w-aluminum nitride, +1% biaxial strain in (10-10), no Poisson relaxation / GW (G0W0@PBE) / calculated band gap: 5.44 eV; vs experiment: unstrained AlN (2H, P63mc): band gap 6.2 eV (300 K)
K3ScCl6 [Fm-3m] / B3LYP / calculated band gap: 5.92 eV
B3NP2 [Imm2], under biaxial strain of +3% in the (100) plane / LDA / calculated band gap: 0.47 eV
Al3B2P2As3 [R3m], under biaxial strain of -3% in the (11-20) plane / AM05 / calculated band gap: 0.26 eV
ordered Mg0.5Cd0.5Al2O4 [F-43m], under biaxial strain of -3% in the (001) plane / PBE / calculated band gap: 3.58 eV
vacancy-ordered double perovskite cesium hexachlorostannate, pressure: 1 GPa / SCAN / calculated band gap: 3.04 eV; vs experiment: Cs2SnCl6 (Fm-3m) at ambient pressure: optical gap 4.39 eV (powder, UV-vis absorption edge)
ordered Sc0.25In0.25Al0.5N [P3m1], pressure: 1.5 GPa / r2SCAN / calculated band gap: 1.98 eV
Cu6In3Al2GaO12 [P-31m], +2% biaxial strain in the (0001) plane / LDA / calculated band gap: 0.57 eV
rutile tin dioxide [P42/mnm], +3% biaxial strain in (001), no Poisson relaxation / PBE+D3 / calculated band gap: 0.00 eV; vs experiment: unstrained SnO2 (P42/mnm): band gap 3.6 eV (bulk)
InGaS2 [P-6m2], at 0.5 GPa / PBE+D3(BJ) / calculated band gap: 1.03 eV
ordered Rb0.5K0.5CdF3 [Fm-3m], in the RbKZn2F6 lattice / MS2 / calculated band gap: 3.40 eV
ordered YSc0.5Al0.5N2 [R-3m], under biaxial strain of +1.5% in the (10-10) plane / RPBE / calculated band gap: 0.41 eV
TaW2Mo [P2/m], under biaxial strain of +0.75% in the (001) plane / PBE / calculated band gap: 0.00 eV
B2NP [P-6m2] / r2SCAN+rVV10 / calculated band gap: 0.52 eV
ordered Ba0.5Sr0.5HfO3 [P4/mmm] / PBE+D3(BJ)-ATM / calculated band gap: 3.72 eV
NdZnSbO [P4/nmm], +1.5% biaxial strain in (001), no Poisson relaxation / LDA / calculated band gap: 0.00 eV
Co2NiSi6 [I4/mmm], +1% uniaxial strain along [110] / WC / calculated band gap: 0.00 eV
InAl3S6 [Cm] / r2SCAN / calculated band gap: 1.82 eV
α-boron [R-3m], +1.5% strain applied along the [1-100] axis / GW (G0W0@PBE) / calculated band gap: 2.11 eV; vs experiment: unstrained B (phase not stated): band gap 1.6 eV
ordered Sn0.125Si0.875C [Pm], shear strain of +2.25% between the [010] and [001] directions / HSE06@PBE / calculated band gap: 2.40 eV
ordered SrHf0.5Zr0.5O3 [I4/m] / HSE06@PBE / calculated band gap: 5.76 eV
manganese(II) chloride (MnCl2) [C2/m], shear strain of +1.5% between the [100] and [010] directions / LDA / calculated band gap: 1.63 eV
Co3Ni3Sn4S4 [Cm], under biaxial strain of -0.8% in the (001) plane / r2SCAN / calculated band gap: 0.00 eV
ordered PbS0.5Se0.5 [R-3m] / PBE / calculated band gap: 0.46 eV; vs experiment: PbS0.5Se0.5 (alloy, Fm-3m): band gap 0.33 eV (300 K)